DFT results

Formula & Space group & Case & experimental value & Method & Volume [Å^3/atom] \\
\hline
cubic Ba3 Ge1 O1 & Pm-3m, cubic & - & - & SOGGA & 29 \\
tetragonal Cr1 Pt2 V1 & P4/mmm, tetragonal & superlattice with a 2 + 2 repeat & - & GGA-PBEsol & 14 \\
trigonal Al1 Sn1 Ti6 & P-3m1, trigonal & superlattice with a 2 + 2 repeat & - & GGA-PBEsol & 17 \\
monoclinic Cd1 Pb2 S2 Se2 Sn1 & Pm, monoclinic & superlattice with a 3 + 3 repeat & - & GGA-PBEsol & 25 \\
rhombohedral Ir1 Ni1 Si3 V1 & R3m, rhombohedral & - & - & MACE-MPA-0 (machine-learned potential) & 15 \\
orthorhombic Ge1 O4 Ti1 & Cmmm, orthorhombic & superlattice with a 1 + 1 repeat & - & SevenNet-0 (machine-learned potential) & 10 \\
tetragonal ordered Cr4In0.5Ga0.5 & P4/n, tetragonal & superlattice with a 2 + 2 repeat & - & r²SCAN & 12 \\
tetragonal Cl2 Eu2 F1 H1 & P-4m2, tetragonal & superlattice with a 1 + 1 repeat & - & GGA-PBEsol & 18 \\
gallium antimonide & - & - & - & PET-OMAD-S (machine-learned potential) & 29 \\
orthorhombic Au1 Mg2 Sr1 & Cmcm, orthorhombic & - & - & GGA-PBEsol & 25 \\
LaRhBC & P4/nmm & - & - & vdW-DF-cx & 15 \\
tetragonal Pd2 Ti1 & I4/mmm, tetragonal & - & - & optPBE-vdW & 16 \\
Ba2MoWO8 & I-4 & 1 + 1 superlattice & - & PET-OMat-S (machine-learned potential) & 18 \\
Hf2RuRh & P4/mmm & 3 + 3 superlattice & - & r²SCAN & 17 \\
trigonal Na2 S1 Se1 Sr1 & P-3m1, trigonal & superlattice with a 2 + 2 repeat & - & GGA-PBEsol & 26 \\
trigonal Co1 Ir4 Ni1 Si4 & P-3m1, trigonal & superlattice with a 1 + 1 repeat & - & OFR2 & 13 \\
PbFCl-type NdSeF & - & - & - & PET-OMat-S+D3(BJ) (machine-learned potential) & 19 \\
Ta3Nb3Pt2 & R-3 & 2 + 2 superlattice & - & GGA-PBEsol & 17 \\
Zr2WSiGe & P2/m & 4 + 4 superlattice & - & PET-MAD-S 1.6 (machine-learned potential) & 17 \\
rhombohedral Ga1 Nb3 Pt1 Ta3 & R3, rhombohedral & superlattice with a 1 + 1 repeat & - & PET-OMAD-S (machine-learned potential) & 17 \\
GdLuCu2Si2 & P-3m1 & 1 + 1 superlattice & - & GGA-PBEsol & 18 \\
beta-molybdenum digermanide & - & - & MoGe2 (Pnma): volume 15.65 Å³/atom (diffraction) & optPBE-vdW & 16 \\
tetragonal Fe1 Li2 Nb2 Pb2 Ru1 & P-4m2, tetragonal & superlattice with a 1 + 1 repeat & - & HSE & 15 \\
monoclinic S3 Sn1 Th1 & P21/m, monoclinic & - & - & MACE-MPA-0+D3(BJ) (machine-learned potential) & 24 \\
tetragonal Pt2 Rh1 & I4/mmm, tetragonal & - & - & PET-OMat-S (machine-learned potential) & 15 \\
cubic ordered Fe3Si0.5Ge0.5 & Pm-3, cubic & superlattice with a 1 + 1 repeat & - & GGA-PBEsol & 11 \\
tetragonal ordered Ta0.5Nb0.5Mo3 & P4/mmm, tetragonal & superlattice with a 1 + 1 repeat & - & optB86b-vdW & 16 \\
tetragonal Cu1 In1 Pt2 & I4/mmm, tetragonal & - & - & SevenNet-l3i5 (machine-learned potential) & 16 \\
cubic In1 Ru2 W1 & Fm-3m, cubic & - & - & PET-OMat-S (machine-learned potential) & 16 \\
orthorhombic Ge1 Nb1 O4 & Cmmm, orthorhombic & superlattice with a 1 + 1 repeat & - & vdW-DF3-opt1 & 11 \\
orthorhombic lanthanum niobate & Cmc21, orthorhombic & - & LaNbO4 (C2/c): volume 13.95 Å³/atom (diffraction) & MACE-MPA-0 (machine-learned potential) & 14 \\
TiAlB4 & P6/mmm & 2 + 2 superlattice & - & AM05 & 8 \\